TlIO3 in R3m was studied in r2SCAN, where its shortest I–O bond length equals 1.82 Å and its shortest Tl–O bond length equals 2.93 Å.
GeSb2Te4 (GST124) in Pbam was studied in r2SCAN + spin-orbit coupling (remark: The undoped crystal's own electrons and holes change the coefficient by 10 μV/K or more up to 10¹⁸ per cm³ at 300 K, up to 10²⁰ at 600 K and up to 10²⁰ at 900 K, and the second set's often at heavier doping and lower temperature too. Those values, of which some even have their sign reversed, hang on the gap, and on giving electrons and holes the same relaxation time. r2SCAN usually makes a gap too narrow. HSE06 gives these bands a gap of 0.38 eV), where its conductivity-to-relaxation-time ratio (undoped, a direction, 300 K) equals 0.10 ×10¹⁸ per Ω m s, its conductivity-to-relaxation-time ratio (undoped, a direction, 600 K) equals 1.6 ×10¹⁸ per Ω m s, its conductivity-to-relaxation-time ratio (undoped, a direction, 900 K) equals 4.5 ×10¹⁸ per Ω m s, its intrinsic σ/τ along b at room temperature equals 0.085 ×10¹⁸ per Ω m s, its intrinsic σ/τ along b at 600 K equals 1.2 ×10¹⁸ per Ω m s and its intrinsic σ/τ along b at 900 K equals 3.7 ×10¹⁸ per Ω m s.
Within r2SCAN+rVV10, Sr2MgBi2 in Cmc21 (temp. 600 K) is found to have a frequency at 50% cumulative lattice thermal conductivity of 28 cm⁻¹ and a frequency at 90% cumulative lattice thermal conductivity of 68 cm⁻¹.
Ge3Sb2O9 in P63/m was studied in r2SCAN+rVV10, where its cell volume per atom equals 14.7 Å³/atom. Experimentally, it has a volume of 14.83 Å³/atom (diffraction).